Computed values

Hf2GaC [P63/mmc] / PBEsol / G: 108 GPa / elastic modulus (E): 261 GPa
Re3Tl2Se6 [C2/c] / HSE06 / computed direct band gap: 1.77 eV
Au3PdSr2Ba8O16 [P-4m2] / r2SCAN / volume: 16.9 Å³ per atom
Ti3AsN [Cmcm] / r2SCAN, for its lowest face / specific surface energy: 1.37 J m-2 / electron work function: 3.80 eV
BiAl2Sb [I-42d] / r2SCAN+rVV10 / formation energy from the elements: -0.10 eV per atom
Sr2PBr [R-3m] / r2SCAN+rVV10 / formation energy from the elements: -1.83 eV per atom
Zn7FeTa16N32 [P1], (010) surface / r2SCAN / surface energy per unit area: 1.48 J m-2
sodium trivanadate [P21/m], (10-1) surface / r2SCAN+U / anion-site hydrogen adsorption energy ΔE_ads: -0.81 eV
C5H8O5N2 [P-1] / r2SCAN+rVV10 / net spin moment: 0.00 μ_B/atom
LaRhBi2 [P4/nmm], (100) surface / r2SCAN+rVV10 / surface energy per unit area: 0.87 J m-2
lithium orthoantimonate [P2/c] / HSE06 / computed direct band gap: 5.25 eV / computed band gap with SOC: 5.15 eV
Y2Ba2O5 [C2/m], Na atom occupying an Y lattice site (Na_Y) / r2SCAN, against HSE06's band edges / deepest defect level measured from the nearest band edge: 1.45 eV
Zr8Al3Fe4BiCa12Si4O48 [C2] / r2SCAN+U / mass per unit volume: 4.29 g/cc / decomposition energy ΔEd (compound minus competing phases): 17 meV per atom
AlGa2Zr2C4 [P63/mmc] / r2SCAN / computed Eg: 0.00 eV
orthorhombic perovskite lanthanum chromium oxide / HSE06 / computed Eg: 4.42 eV; vs measured: band gap = 3.21 eV (powder)
Ni2NbSn [Fm-3m], (111) surface, no spin / r2SCAN / WF: 4.82 eV
bridgmanite (MgSiO3) [Pnma] / DD-r2SCANH / computed Eg: 9.97 eV; vs measured: MgSiO3 (enstatite, Pbca): band gap = 8.8 eV (300 K, normal-incidence specular reflectance)
FeCoSi [P-3m1], double counting: fixed, kelvin: 600 / r2SCAN+DMFT at 600 K with a fixed double counting, paramagnetic / DMFT gap in the paramagnetic phase: 0.0 eV / maximum single-axis long-lived local moment of the paramagnetic phase from DMFT: 2.32 Bohr magnetons / largest instantaneous local magnetic moment along one axis from DMFT: 2.59 Bohr magnetons
Ni7CoSi8 [P-1], C interstitial defect (C_i) / PBEsol / binding energy of a single interstitial C atom: -2.90 eV / relaxation volume of one C interstitial: 8.2 Å^3 / change in total magnetization of the cell upon insertion of one C atom: 0.00 Bohr magnetons
half-Heusler HfNiSn [F-43m] / r2SCAN+rVV10 / volume: 18.5 Å³ per atom; vs measured: volume = 18.76 Å³/atom (diffraction)
Ni3SiB [C2/m] / r2SCAN / K0: 213 GPa
hexagonal close-packed titanium, nonmagnetic calculation / r2SCAN / formation energy from the elements: 0.02 eV per atom
NiTaB2 [Pnma], (101) surface, nonmagnetic calculation / r2SCAN+rVV10 / WF: 4.64 eV
AgTlTe2 [P4/nmm] / r2SCAN / K0: 30 GPa